Q: What does GGA-PBEsol give for wurtzite aluminium arsenide (-3% biaxial strain parallel to (10$\bar{1}$0))?
A: The theoretical energy gap is 1.22 eV.
In the lab, unstrained AlAs (F-43m) shows a band gap of 2.16 eV (approximate).

Q: What does mBJ give for SnTiPb$_2$O$_6$ [I4/m, No. 87]?
A: The theoretical energy gap is 2.95 eV.

Task: estimate the HSE06@PBE result for ordered In$_{0.75}$Ga$_{0.25}$P [Amm2, No. 38].
Answer: theoretical energy gap 1.34 eV
Experimentally, In0.75Ga0.25P (P63mc) has a band gap of 1.6 eV (nanostructure, 10 K, photoluminescence assigned to band-to-band emission).

Q: What does revPBE+D3(BJ) give for Al$_6$N$_3$PAs$_2$ [Cm, No. 8]?
A: The theoretical energy gap is 0.29 eV.

Q: What does HSE give for cubic perovskite strontium titanium oxide (ε_[110] = +0.8%, uniaxial)?
A: The theoretical energy gap is 3.24 eV.
In experiments on unstrained SrTiO3 (Pm-3m), the band gap is 3.2 eV (bulk).

Task: estimate the HSEsol result for Ta$_2$LiO$_5$ [Pmmn, No. 59].
Answer: theoretical energy gap 0.00 eV

Task: estimate the RPBE result for ordered Si$_{0.5}$Ge$_{0.5}$O$_2$ [Cmmm, No. 65].
Answer: theoretical energy gap 2.52 eV

Task: estimate the HSE06@PBE result for dihydrogen monoxide [Cmc2$_1$, No. 36].
Answer: theoretical energy gap 7.31 eV
Experiment gives H2O (ice, P63/mmc) an optical gap of 7.4 eV (ultraviolet absorption edge).